Simulation summary

* rhodium indium silicide Rh2InSi [#59]: DFT-r2SCAN average volume per atom 16.4 Å³ per atom
* lithium lanthanum phosphide Li7LaP2 [#166]: DFT-r2SCAN volumetric mass density 2.32 g/cm3, formation energy with respect to competing phases 36 meV per atom, cohesive energy 2.83 eV/atom, Fermi-level density of states 0.36 per eV per atom
* Sc5Ga3 intermetallic [#193]: DFT-PBE formation enthalpy -0.52 eV/atom; vs measured: formation enthalpy = -475 kJ/mol (give or take 0.021, by high-temperature direct synthesis calorimetry)
* NaBaScSi2O7 [#11]: r2SCAN+U ΔSCF, scaled to measurement position of the lowest-energy 4f-5d absorption band of Eu(II) 3.36 eV, Eem(Eu²⁺, 5d→4f) 2.48 eV
* H3CO–Si(NH)–CH2–Si–H dimers at +1.5% strain: DFT-PBE strain and steric energy penalty 1.15 eV per dimer, ionization potential (IP) 3.35 eV
* beta-lithium gallate: r2SCAN+rVV10, averaged at 300 K mean hole effective mass mh* 1.88 mₑ
* CsLaAu4 intermetallic [#191]: DFT-r2SCAN formation enthalpy -0.65 eV/atom
* ZnInAlSe4 [I-4], (100) surface: r2SCAN+rVV10 semi-local DFT ionization potential (IP) 6.75 eV, χ (semilocal DFT) 4.67 eV
* molybdenum nickel germanide MoNi3Ge4 [#6]: DFT-r2SCAN volumetric mass density 8.24 g/cm3, formation energy with respect to competing phases 118 meV per atom, cohesive energy 4.50 eV/atom, Fermi-level density of states 0.45 per eV per atom
* doped AlAs layer (d = 1 µm, N = 1·10¹⁵ cm⁻³): VASP (PBE) (remark: an upper limit) common logarithm of the tunnelling current at the onset of breakdown -20 A/cm²
* vanadyl arsenate [#85], H_i: the study of a defect (r2SCAN+rVV10, against HSE06's band edges) defect formation energy (DFE) with EF at the center of the band gap, under defect-favoring growth conditions -0.51 eV, H⁺ interstitial formation energy at the top of the valence band (chemical potential from H2 gas) -2.76 eV
* Mg2Au intermetallic [#62], (012) face: DFT-r2SCAN workfunction 3.69 eV